DFT results

(001)-oriented BiF$_2$Cl surface (space group Cmcm, no. 63), 14.3-Å-thick slab by PET-MAD-S 1.6 (machine-learned potential) -> surface energy γ 0.35 J/m2
Ni6SiGe (space group Fm-3m) by TM -> electronic DOS in a window of about ±0.4 eV centered on the Fermi energy 0.642 states/eV per atom, formation energy referenced to the Pm$\bar{3}$m phases of Ni$_3$Si and Ni$_3$Ge 5.651 meV/atom
K2MgSnTe4 (space group I-42m), (100) surface, 4.3 Å film by PBEsol -> EA 3.80 eV
Sr$_2$Ag$_4$BiSb$_3$ (space group P$\bar{4}$m2, no. 115), germanium-on-antimony substitution (4-fold site), substitution level 1/12 by r2SCAN (remark: doubtful) -> substitution energy 0.33 eV
Pd$_3$Ag (space group Cmmm, no. 65), zinc-on-palladium substitution (next to 4 Ag and 8 Pd), substitution level 1/27 by r2SCAN -> electronic DOS in a window of about ±0.4 eV centered on the Fermi energy 0.926 states/eV per atom
Zr2Pt3Si4 (space group Cmce) by HSE06 (remark: doubtful: it includes the strain energy of another functional's geometry) -> E$_{form}$ -1.00 eV/atom
V$_6$RuCo (space group Pm$\bar{3}$, no. 200), copper-on-cobalt substitution, substitution level 1/4 by LDA -> electronic DOS in a window of about ±0.4 eV centered on the Fermi energy 0.960 states/eV per atom
Sr$_3$Ag$_8$In$_3$ (space group C2/m, no. 12), neutral indium vacancy (next to 4 Ag and 4 In), 28-atom host supercell, chemical potentials taken from the elemental phases by LDA (remark: doubtful: it includes the strain energy of another functional's geometry) -> E$_f$ 1.51 eV
Pt7Cu5 (space group C2), Au substituting for Pt (site 3 of 5), 1 in 21 by HSE03 -> electronic DOS in a window of about ±0.4 eV centered on the Fermi energy 0.606 states/eV per atom
chalcopyrite BeGeAs$_2$, selenium-on-arsenic substitution, substitution level 1/20 by MS0 -> calculated width of the largest electronic gap close to E$_F$ 1.042 eV, calculated E$_{LUMO}$ − E$_{HOMO}$ 0.000 eV
Sn$_6$SiGe$_7$ (space group R3m, no. 160), lead-on-tin substitution (site 3 of 6), Pb doping level: 5.56% by PBEsol -> electronic DOS in a window of about ±0.4 eV centered on the Fermi energy 0.124 states/eV per atom
PtSe$_2$ (space group R$\bar{3}$m, no. 166), tungsten-on-platinum substitution, substitution level 1/8 by HSE06 (remark: doubtful: it includes the strain energy of another functional's geometry) -> substitution energy 1.86 eV
Ti$_2$NbSn (space group Cmcm, no. 63) by vdW-DF3-opt2 -> electronic DOS in a window of about ±0.2 eV centered on the Fermi energy 0.936 states/eV per atom
Lu$_2$ZrO$_5$, (001)-oriented film, thickness: approx. 11 Å, indexing: ordered cell by r2SCAN -> ionization energy 4.72 eV
(11$\bar{2}$0)-oriented Ta$_2$MoN$_3$ surface (space group P$\bar{6}$m2, no. 187), 7.3-Å-thick slab by HSE06 -> calculated energy band gap 0.00 eV
MnSn4Te5 (space group I4), neutral Te vacancy (next to 1 Mn and 5 Sn), 30-atom cell by r2SCAN (remark: not the ground state; doubtful: the moment doesn't fit the electron count, so bands are partly filled on this k-mesh) -> cell spin magnetic moment 12.88 Bohr magnetons, largest local magnetic moment (spin contribution) 4.336 Bohr magnetons
Mo$_3$ScCo$_8$ (space group C2, no. 5), dopants on mutually distant sites by HSE12s (remark: doubtful: it includes the strain energy of another functional's geometry) -> energy of the pair relative to the two isolated defects -48.35 eV
Ba$_2$SrUO$_6$ (space group R$\bar{3}$, no. 148) by PBEsol -> unit-cell parameter a 6.290 Å, lattice parameter c 14.92 Å
Sr$_4$Sn$_2$Bi$_5$ (space group P2/m, no. 10) by LDA -> electronic DOS in a window of about ±0.4 eV centered on the Fermi energy 0.470 states/eV per atom
Ca$_2$Cu$_6$P$_5$ (space group I4/mmm, no. 139), neutral phosphorus vacancy (site 3 of 3), 26-atom host supercell, chemical potentials taken from the elemental phases by r2SCAN -> E$_f$ 1.66 eV
SrRhCoO$_6$ (space group P312, no. 149), neutral interstitial rhodium, 27-atom host supercell, chemical potentials taken from the elemental phases by PBEsol -> E$_f$ -1.93 eV
Si$_4$CGe$_3$ (space group Cm, no. 8) by MACE-MPA-0 (machine-learned potential) -> Debye temperature derived from elastic moduli 401.6 K
Zn$_3$SSe$_2$ (space group P3m1, no. 156), neutral sulfur vacancy (site 1 of 2), 36-atom host supercell, chemical potentials taken from the elemental phases by HSE06 (remark: doubtful: it includes the strain energy of another functional's geometry) -> E$_f$ 3.86 eV
Mo3Te4 (space group R-3), Ta substituting for Mo, 1 in 12 by HSE06 -> substitution energy -0.03 eV
(110)-oriented Au$_5$Zn$_4$Ge surface (space group P4/mmm, no. 123), 9.1-Å-thick slab by PBEsol (remark: doubtful) -> electronic DOS in a window of about ±0.2 eV centered on the Fermi energy 0.297 states/eV per atom
Ti$_5$P$_3$ (space group P6$_3$/mcm, no. 193) by optB86b-vdW -> electronic DOS in a window of about ±0.4 eV centered on the Fermi energy 0.870 states/eV per atom
BaRuO4 (space group I41/a) by PBEsol (remark: not the ground state; doubtful: the gap is so narrow that the bands may be crossed or inverted) -> calculated energy band gap 0.10 eV
CuBS$_2$ (space group I$\bar{4}$2d, no. 122), zirconium-on-copper substitution, substitution level 1/10 by DSH (remark: doubtful: the moment doesn't fit the electron count, so bands are partly filled on this k-mesh) -> calculated width of the largest electronic gap close to E$_F$ 1.529 eV, calculated E$_{LUMO}$ − E$_{HOMO}$ 0.000 eV, cell spin magnetic moment 1.75 Bohr magnetons, largest local magnetic moment (spin contribution) 1.055 Bohr magnetons [experiment: CuBS2 (I-42d): optical gap 3.61 eV (at an unstated temperature, by diffuse reflectance, on a powder)]
(11$\bar{2}$0)-oriented SrMnF$_6$ surface (space group R$\bar{3}$m, no. 166), 3.6-Å-thick slab by r2SCAN -> surface energy γ 0.30 J/m2
(110)-oriented Ti$_3$Pt$_5$ surface (space group P4/mmm, no. 123), 4.7-Å-thick slab by PBEsol -> surface energy γ 1.72 J/m2
CaMg$_6$VO$_8$ (space group P4/mmm, no. 123) by SCAN+rVV10 -> calculated width of the largest electronic gap close to E$_F$ 1.838 eV, calculated E$_{LUMO}$ − E$_{HOMO}$ 1.159 eV
Hf3Ge2 (space group P4/mbm), Pd substituting for Ge, 1 in 12 by PET-OMat-S (machine-learned potential) -> substitution energy 0.86 eV